Simulation summary

1. tetragonal MgAg₂SiSe₄ (space group I-42m): PET-MAD-S 1.6 (machine-learned potential) (remark: without LO-TO splitting) top zone-centre optical mode 408 cm⁻¹
2. tetragonal scheelite BVO (space group I4₁/a), -2% equibiaxial strain in (001): r2SCAN+D3(BJ)-ATM mean atomic volume 12 Å3/atom [measured: unstrained BiVO4 (Pbcn): volume 13.46 Å³/atom (diffraction)]
3. tetragonal Ca₄PBiO (space group I4mm): SevenNet-0 (machine-learned potential) Voigt–Reuss–Hill shear modulus 24.41 GPa, E_Hill 62.62 GPa, stiffness matrix element C11 87.36 GPa, stiffness matrix element C12 33.55 GPa, stiffness matrix element C13 29.65 GPa, stiffness matrix element C33 73.33 GPa
4. Fe3Cd (space group Cmmm): DFT-PBEsol (remark: doubtful: a reported test of magnetic order or of stability may not show what is said of it) mean atomic volume 13 Å3/atom
5. rhombohedral V₂AuC (space group R3m): hybrid DFT (HSE06) average DOS within approximately ±0.2 eV of the Fermi level 0.434 states/eV per atom, mean Fermi speed 4.330 10⁵ m/s
6. orthorhombic HfW₂N (space group Cmmm): r2SCAN-L enthalpy of formation -0.3 eV/atom
7. Mg2Hg2RhNi (space group C2): LDA (VWN) average DOS within approximately ±0.4 eV of the Fermi level 0.432 states/eV per atom
8. hexagonal Zr₂N₂Se (space group P6₃/mmc): DFT-PBEsol (remark: without LO-TO splitting) top zone-centre optical mode 629 cm⁻¹